## zinc-blende SiGe
DFT-r2SCAN results
Voigt–Reuss–Hill shear modulus: 63.86 GPa
E_Hill: 153.0 GPa
ΔE (vs. Cm phase): 4.21 meV/atom

## TiVO4 in Pmn21
DFT-PBE results
V/N: 11.5 A^3/atom

## Os₄GeSi₃ in R3, -3% biaxial strain in the (11-20) plane
HSE06@PBE results
remark: doubtful: the step to a band edge, which was taken from another method's bands, may not hold here
theoretical VBM–CBM gap: 0.62 eV

## Ga₂Al₄NP₅ in P3m1
DFT-HSE06 results
theoretical direct band gap: 0.636 eV

## β-HgS in F-43m
DFT-PBEsol results
compression modulus: 60 GPa
measured: HgS (P3221): bulk modulus = 19.4 GPa (powder, high-pressure X-ray diffraction to 20 GPa)

## In3GaTe2Se2 in C2
DFT-PBEsol results
unit-cell parameter a: 10.53 angstrom
lattice constant b: 8.167 angstrom
c: 6.670 angstrom
ρ_calc: 6.181 g cm⁻³
mean nearest-neighbour distance: 2.733 angstrom
angle between the a and c axes of the conventional cell: 129.2 °

## demicheleite-(Cl) (bismuth sulfide chloride), -4.5% uniaxial strain along [010], other dimensions held
r²SCAN+rVV10 results
electron effective mass: 0.72 m_e

## Ba₂Bi in I4/mmm
DFT-PBE results
DOS near EF (about ±0.2 eV): 0.616 states/eV per atom

## YAl₃O₆ in C2/m, +1.5% biaxial strain in the (001) plane
RPBE results
theoretical VBM–CBM gap: 4.35 eV

## Y3Sc3GaN7 in R3m
SCAN results
remark: doubtful: it includes the strain energy of another functional's geometry
E_f: -1.78 eV/atom

## Ca₂NbSnO₆ in Pmm2
SevenNet-l3i5 (machine-learned potential) results
V/N: 13.8 A^3/atom

## TaNb₃C₂N₂ in I4/mmm, -1.5% biaxial strain in the (001) plane
DFT-r2SCAN results
unit-cell parameter a: 4.372 angstrom
c: 8.948 angstrom
ρ_calc: 9.934 g cm⁻³
mean nearest-neighbour distance: 2.186 angstrom
shortest center-to-vertex distance in the Nb coordination polyhedron: 2.186 angstrom
longest Nb–X distance (X = first-shell neighbor): 2.264 angstrom

## PbSnTe2 in R-3m
DFT-PBE results
remark: without LO-TO splitting
highest phonon wavenumber at q = 0 (without LO–TO splitting): 106 cm⁻¹
measured: Pb0.5Sn0.5Te (alloy, cubic rocksalt, Fm-3m): highest zone-centre phonon = 41.13 cm⁻¹ (300 K, inelastic neutron scattering)

## CaSnO₃ (calcium tin oxide) in R3m, at 4 GPa
DFT (LDA) results
V/N: 12.6 A^3/atom
measured: CaSnO3 (Pm-3m) at ambient pressure: volume = 10.97 Å³/atom (diffraction)

## Zr₃Co₈Al in R3m, -1.2% uniaxial strain along [0001]
EAM (force field) results
V/N: 13.6 A^3/atom

## CuIn₂ in P3̄m1, at 1 GPa
PET-MAD-S 1.6 (machine-learned potential) results
V/N: 19.9 A^3/atom

## K₅AuPBi in P6₃mc
PET-MAD-S 1.6+D3(BJ) (machine-learned potential) results
V/N: 35.6 A^3/atom

## Ga₄PAsSb₂ in Cm
GW (G0W0 from PBE) results
remark: doubtful: the step to a band edge, which was taken from another method's bands, may not hold here
theoretical VBM–CBM gap: 0.90 eV

## ScInAl2N4 in I-4, +2% biaxial strain in the (001) plane
DFT-PBE results
lowest Γ-point phonon frequency excluding acoustic modes (imaginary reported as negative): 185.7 cm⁻¹
mean high-frequency relative permittivity: 6.080
directionally averaged long-wavelength refractive index: 2.466
double refraction (ne − no): -0.057

## K₃P (tripotassium phosphide) in P6₃/mmc
PW91 results
V/N: 36.0 A^3/atom

## Co3Sn2S2 in R-3m, +1% biaxial strain in the (0001) plane, other dimensions held
PBE+rVV10L+U results
theoretical VBM–CBM gap: 0.00 eV
measured: unstrained Co3Sn2S2 (R-3m): band gap = 0 eV (metallic, no gap)

## CuSbCl2I2 in P3m1
PBE+D3+U results
DOS near EF (about ±0.2 eV): 0.349 states/eV per atom

## HfZrSi₂O₈ in I4̄m2, +3% biaxial strain in the (001) plane
DFT (LDA) results
lowest Γ-point phonon frequency excluding acoustic modes (imaginary reported as negative): 158.1 cm⁻¹

## Co2PtNiSi4 in Pm
DFT-r2SCAN results
E_f: -0.53 eV/atom

## Ba₂TiZrO₆ in P4/mmm, at 6 GPa
GLLB-SC results
theoretical direct band gap: 4.041 eV

## PtNiTe2 in P-3m1
DFT-PBEsol results
DOS near EF (about ±0.2 eV): 0.647 states/eV per atom

## GaAl3N4 in P3m1, +1.6% uniaxial strain along [0001]
PET-MAD-S 1.6+D3(BJ) (machine-learned potential) results
V/N: 10.7 A^3/atom

## TiSnO₄ in Cmmm
AM05 results
remark: without LO-TO splitting
highest phonon wavenumber at q = 0 (without LO–TO splitting): 754 cm⁻¹

## LiBiSe₃ in R3̄c
MACE-MPA-0 (machine-learned potential) results
remark: doubtful: it relaxed to a cell whose proportions differ from the given one's by over 8%; without LO-TO splitting
highest phonon wavenumber at q = 0 (without LO–TO splitting): 368 cm⁻¹

## Li4Br3Cl in Pm-3m, +1.12% shear strain between [001] and [110]
DFT-PBE results
strain energy Es: 0.157 meV/atom
shear stress τ: 0.225 GPa

## CaRu₂PAs in I4mm
PW91 results
remark: doubtful: it includes the strain energy of another functional's geometry
E_f: -0.77 eV/atom

## CrS₂ (chromium disulfide) in Fd3̄m, started as R-3m
rev-vdW-DF2 results
DOS near EF (about ±0.4 eV): 0.690 states/eV per atom
spin polarisation near the Fermi level: 79.14 %
max. atomic spin moment ms: 2.266 Bohr magnetons
energy difference ΔE with respect to the octahedral 1T phase: 28.07 meV/atom